When BeCdSSe (P3m1) (-1.2% biaxial strain in the (0001) plane) is calculated with SCAN, the theoretical lowest direct band-gap energy E_dir is 1.341 eV. We ran r2SCAN on Ti2MoRu (No. 123) (remark: without LO-TO splitting) and found that its highest Γ-point phonon frequency is 331 cm-1. We ran PBEsol on K2HgO2 (No. 139) (remark: without LO-TO splitting) and found that its highest Γ-point phonon frequency is 615 cm-1. When GaAl2SbAs2 (No. 119) is calculated with HSE06@PBE, the theoretical lowest direct band-gap energy E_dir is 1.635 eV. We ran revTPSS on BaAuP (P63/mmc) and found that its mean density of states in a window of roughly ±0.2 eV centred on EF is 0.156 states/eV per atom. We ran LDA on ordered Mg0.5Hg0.5S (No. 115) and found that its elastic stiffness constant C13 is 56.62 GPa, its elastic stiffness constant C33 is 69.46 GPa, its elastic stiffness constant C44 is 24.83 GPa, its polycrystalline Poisson's ratio ν (Hill average) is 0.378, its isotropic aggregate VP is 4.076 km/s and its transverse acoustic velocity vT in polycrystalline form is 1.807 km/s. We ran PBEsol on ordered In0.5Sc0.5N (No. 115) (on the lattice of InGaN2) (remark: without LO-TO splitting) and found that its highest Γ-point phonon frequency is 681 cm-1. We ran PBEsol on CuAu-I Ga0.5Al0.5As (remark: doubtful) and found that its conduction-band effective mass is 0.08 m₀. When ZrNbCN (No. 156) is calculated with PBE, the cell volume per atom is 11.7 Å³/atom. When 2H-germanium carbide (+2% biaxial strain in the (0001) plane) is calculated with PBEsol, the strain-induced change in total energy is 13.32 meV atom⁻¹ and the avg. in-plane stress (+ = tension) is 9.193 GPa. When cadmium telluride (No. 36) is calculated with PBE, the reciprocal of the direction-averaged inverse hole effective mass is 0.171 m₀. As measured, CdTe (zincblende, F-43m) has a hole mass of 0.63 m_e (300 K). When NbW2 (No. 139) is calculated with PET-OMAD-S (machine-learned potential), the cell volume per atom is 16.3 Å³/atom. We ran MACE-MPA-0 (machine-learned potential) on cadmium selenide (No. 194) and found that its relative energy vs. the wurtzite polymorph is 185.6 meV atom⁻¹. When BaMg4 (I4/mmm) is calculated with PBEsol, the cell volume per atom is 31.0 Å³/atom. We ran MACE-MPA-0 (machine-learned potential) on chalcopyrite-type LiPN2 (+1% uniaxial strain along [100]) and found that its cell volume per atom is 9.6 Å³/atom. As measured, unstrained LiPN2 (I-42d) has a volume of 9.31 Å³/atom (diffraction). We ran PBE on ordered Hf0.5Zr0.5C (No. 123) and found that its cell volume per atom is 12.8 Å³/atom. We ran GFN1-xTB (tight binding) on B2NP (No. 156) (+2.4% uniaxial strain along [1-100]) and found that its cell volume per atom is 9.1 Å³/atom. We ran PBE+D3(BJ) on LaMg2Ge2 (No. 164) and found that its mean density of states in a window of roughly ±0.2 eV centred on EF is 0.538 states/eV per atom. We ran r2SCAN on Ba (Im-3m) and found that its cell volume per atom is 65.2 Å³/atom. In the lab, it shows a volume of 63.44 Å³/atom (300 K, diffraction). We ran PBE on AuCu3-type YPt3 (+2% biaxial strain in the (001) plane, other dimensions held) and found that its mean density of states in a window of roughly ±0.2 eV centred on EF is 0.761 states/eV per atom, its average electron speed at the Fermi level is 3.758 10⁵ m/s, its strain-induced change in total energy is 15.32 meV atom⁻¹ and its avg. in-plane stress (+ = tension) is 6.634 GPa. We ran WC on fcc silver (-0.75% biaxial strain in the (001) plane) and found that its theoretical band gap Eg is 0.00 eV. In experiments on unstrained Ag (Fm-3m), the band gap is 0 eV (a metal, no gap). When antifluorite potassium telluride is calculated with PBEsol, the cell parameter a is 8.100 angstrom, the ρ is 2.572 g/cm³ and the mean NN distance is 3.507 angstrom. Experiment gives it a = 8.168 Å (antifluorite) and a density of 2.52 g/cm³ (fluorite, pycnometric). When Ca3NSb (Pm-3m) (-1.6% uniaxial strain along [001]) is calculated with RPBE, the conduction-band effective mass is 0.18 m₀. When RuGa (No. 221) (on the lattice of RuSi) is calculated with PBEsol, the theoretical band gap Eg is 0.00 eV. When fluorite-type LaH2 (Fm-3m) is calculated with SevenNet-0 (machine-learned potential), the lowest optical-branch frequency at the BZ center (negative for an imaginary mode) is 612.9 cm-1. When cubic zinc sulfide (+3% uniaxial strain along [001], other dimensions held) is calculated with GW (G0W0 from PBE), the theoretical lowest direct band-gap energy E_dir is 3.177 eV. Measurements on unstrained ZnS (cubic, F-43m) find a band gap of 3.68 eV (298 K). We ran r2SCAN on K2CaMgF6 (Fm-3m) and found that its ΔHf is -3.66 eV atom⁻¹. When antifluorite potassium sulfide (at 3 GPa) is calculated with PBEsol (remark: without LO-TO splitting), the highest Γ-point phonon frequency is 208 cm-1. We ran PET-OMAD-S (machine-learned potential) on L12 AuCu3 (Pm-3m) and found that its bulk modulus K is 151 GPa. Measurements on it find a bulk modulus of 152 GPa. When bcc sodium is calculated with PBEsol, the room-temperature resistivity is 3.6 μΩ cm. Measurements on it find a resistivity of 4.3 μΩ cm (273 K). We ran PET-OMAD-S (machine-learned potential) on zinc-blende gallium phosphide and found that its cell volume per atom is 20.1 Å³/atom. As measured, it has a volume of 20.24 Å³/atom (diffraction). When TiP2 (P6/mmm) is calculated with r2SCAN, the cell volume per atom is 14.6 Å³/atom.